| formula | space group | case | method | remark | result | experimental value |
|---|---|---|---|---|---|---|
| hexagonal diamond elemental tin | - | - | PET-OMAD-S (machine-learned potential) | - | volume 35 Å³/atom | Sn (I41/amd): volume = 27.06 Å³/atom (298 K, diffraction) |
| zinc aluminum selenide (ZnAl$_{2}$Se$_{4}$) | P$\bar{4}$2m | +1.5% strain applied along the [110] axis | PBEsol+U | - | lowest optical phonon at the zone centre (negative if imaginary) 81.31 cm⁻¹; mean electronic relative permittivity 6.586; long-wavelength refractive index (mean over directions) 2.566 | - |
| cadmoselite (cadmium(II) selenide) | - | uniaxial [11$\bar{2}$0] strain of -2.25%, laterally clamped | HSE06 | - | calculated band gap 1.6 eV | unstrained CdSe (P63mc): band gap = 1.7 eV (300 K) |
| TiNiSb | P63mc | - | HSE06 | doubtful: it includes the strain energy of another functional's geometry | energy of formation -0.6 eV/atom | - |
| CdSn$_{3}$O$_{4}$ | Amm2 | +2% isotropic strain within the (001) plane | HSE06+D3(BJ) | doubtful | calculated smallest direct gap 1.935 eV | - |
| LaYAgZn | P4mm | - | GGA-PBEsol | without LO-TO splitting | top optical phonon 139 cm-1 | - |
| ZrGe | Cmcm | - | r²SCAN | - | density of states within about 0.2 eV of the Fermi level 0.335 states/eV per atom | - |
| wurtzite cadmium monosulfide | P6$_{3}$mc | - | HISS+SOC | - | volume 25 Å³/atom | volume = 25.12 Å³/atom (diffraction) |
| ZrAgGa$_{2}$ | P4/mmm | (001) plane strained biaxially by +3%, remaining dimensions unchanged | sX-LDA | - | density of states within about 0.2 eV of the Fermi level 0.309 states/eV per atom; mean Fermi velocity 7.275 10⁵ m/s | - |
| InGa$_{5}$AlP$_{7}$ | R3m | - | PET-MAD-S 1.6 (machine-learned potential) | - | bulk modulus 76 GPa | - |
| caesium lead chloride (CsPbCl$_{3}$) | I4/mcm | - | PBEsol+D3 | - | calculated band gap 2.2 eV | - |
| CsRbK$_{2}$Se$_{2}$ | P4mm | - | LDA | - | volume 35 Å³/atom | - |